Computed values

[PET-OMat-S (machine-learned potential)] galena (lead sulfide) (space group Fm-3m, #225): atomic volume = 27.0 Å³ per atom; vs experiment: volume = 25.98 Å³/atom (200 K, diffraction)
[GGA-PBE] SrAg2Sn2 (space group I4/mmm), neutral Sn vacancy, 25-atom cell: density of states N(E) averaged over approximately E_F ± 0.4 eV = 0.464 states/eV per atom
[r²SCAN+D3(BJ)] 1T-hafnium diselenide, two-dimensional (2D) nanosheet, thickness of 4 layers: average nearest-neighbour interatomic distance = 2.663 angstrom, vertical distance between the top and bottom atoms = 21.74 angstrom, mean interlayer distance = 6.210 angstrom
[GGA-PBE] vanadium monoboride, (110)-oriented film, ~8 Å thick, outermost V replaced by Hf: net magnetic moment μ = 0.05 Bohr magnetons per atom
[DFT-LDA] ordered Sn0.75Si0.25S2 (space group C2/m, #12), two-dimensional (2D) nanosheet, 1-layer-thick film (remark: doubtful: it includes the strain energy of another functional's geometry): enthalpy of formation = -0.48 eV per atom
[GGA-PBEsol] GeSiO4 (space group Pmn21), (100) surface, 4.2 Å film: calculated VBM–CBM gap = 0.36 eV
[WC] PbSbS2Br(100) slab (space group C2/m, #12), 6.8-Å-thick slab: electron affinity χ = 4.63 eV
[SevenNet-l3i5 (machine-learned potential)] sodium gadolinium oxide NaGdO2 (space group I41/amd, #141): atomic volume = 14.6 Å³ per atom; vs experiment: volume = 14.28 Å³/atom (diffraction)
[GGA-PBEsol] tantalum tungsten molybdenum nitride TaW2MoN4 (space group P3m1, #156), Vac(Ta)^0 center, supercell size: 32 atoms, reference: pure elements: formation energy E_f = 0.80 eV
[DFT-LDA] B2 LiHg(110) slab, 6.9-Å-thick slab: surface energy = 0.72 J m-2
[DFT-LDA] ordered In0.8Ga0.2As (space group Cm, #8): atomic volume = 26.3 Å³ per atom
[PBE+D3(BJ)] Mg2SiSe6S (space group R3, #146), two-dimensional (2D) nanosheet, thickness of 2 layers (remark: doubtful): electron affinity χ = 4.94 eV
[PBE+D3(BJ)] Bi2Te3 (space group R-3m), sheet, 2 layers: electron affinity χ = 4.39 eV; vs experiment: Bi2Te3 (R-3m): electron affinity = 5.2 eV
[GGA-PBE] sinoite (disilicon dinitride oxide), S(N) center, site fraction 1/12: total magnetization of the cell = 1 μ_B, highest spin moment of any atom = 0.718 μ_B
[GGA-PBEsol] Ge3STe2(010) slab (space group Cm, #8), 4.0-Å-thick slab: average nearest-neighbour interatomic distance = 2.592 angstrom, separation of the film's two opposite outermost atomic planes = 2.343 angstrom, minimum distance between any two atoms = 2.408 angstrom
[GGA-PBEsol] B20 manganese monosilicide(001) slab, 8.9-Å-thick slab: surface energy = 2.45 J m-2